DFT results

[r²SCAN+rVV10] Cr4GeTe8 (F-43m): square root of the per-axis mean-square displacement (MSD) of Cr at 298 K = 0.107 Å, square root of the per-axis mean-square displacement (MSD) of Ge at 298 K = 0.103 Å, square root of the per-axis mean-square displacement (MSD) of Te at 298 K = 0.107 Å
[HSE06 + SOC] chalcopyrite silver selenogallate, p-type conduction: Seebeck coefficient (1e+18 cm⁻³ doping, 900 K) = 671 uV/K, Seebeck coefficient (1e+19 cm⁻³ doping, 900 K) = 474 uV/K, Seebeck coefficient (1e+20 cm⁻³ doping, 900 K) = 287 uV/K, Seebeck coefficient (1e+21 cm⁻³ doping, 900 K) = 137 uV/K
[DFT-r2SCAN] dibismuth tetroxide (BiO2) (Pnna): position of the strongest infrared absorption band = 548 cm⁻¹, integrated intensity of the strongest infrared absorption band = 498 km/mol, total infrared intensity = 2986 km/mol, highest polar LO phonon frequency = 651 cm⁻¹
[r²SCAN+rVV10] gallium monosulfide (GaS) (C2/m), temperature: 300 K: κL along a = 4.5 W m⁻¹ K⁻¹, lattice contribution to the b-axis thermal conductivity = 24 W m⁻¹ K⁻¹, κL along c = 5.8 W m⁻¹ K⁻¹ [measured: GaS (P63/mmc): thermal conductivity = 10 W/(m K) (single crystal, in the basal plane, 295 K, steady-state heat flow)]
[DFT-r2SCAN] copper magnesium gallium selenide CuMg2GaSe4 (I-42m): E_hull = 30 meV/atom, crystal binding energy relative to isolated atoms = 3.53 eV atom⁻¹, density ρ = 4.30 g/cm3
[r²SCAN+rVV10 and r²SCAN] wurtzite magnesium telluride: single-crystal elastic constant C11 = 56.8 GPa, single-crystal elastic constant C12 = 32.1 GPa, single-crystal elastic constant C13 = 26.7 GPa, single-crystal elastic constant C33 = 62.6 GPa, single-crystal elastic constant C44 = 11.0 GPa
[DFT-r2SCAN] LiEu2(CN2)I3 (Fd-3m) (remark: without LO-TO splitting): highest Γ-point phonon frequency = 2072 cm⁻¹
[r²SCAN + SOC] Re4Si7 (Cm) (remark: The undoped crystal's own electrons and holes change the coefficient by 10 μV/K or more up to 10¹⁹ per cm³ at 300 K, up to 10²⁰ at 600 K and up to 10²⁰ at 900 K, and the second set's often at heavier doping and lower temperature too. Those values, of which some even have their sign reversed, hang on the overlap, and on giving electrons and holes the same relaxation time. HSE06 gives these bands a gap of 0.25 eV): intrinsic electron or hole concentration at 300 K = 2e+19 cm⁻³, intrinsic electron or hole concentration at 600 K = 5.5e+19 cm⁻³, intrinsic electron or hole concentration at 900 K = 1.1e+20 cm⁻³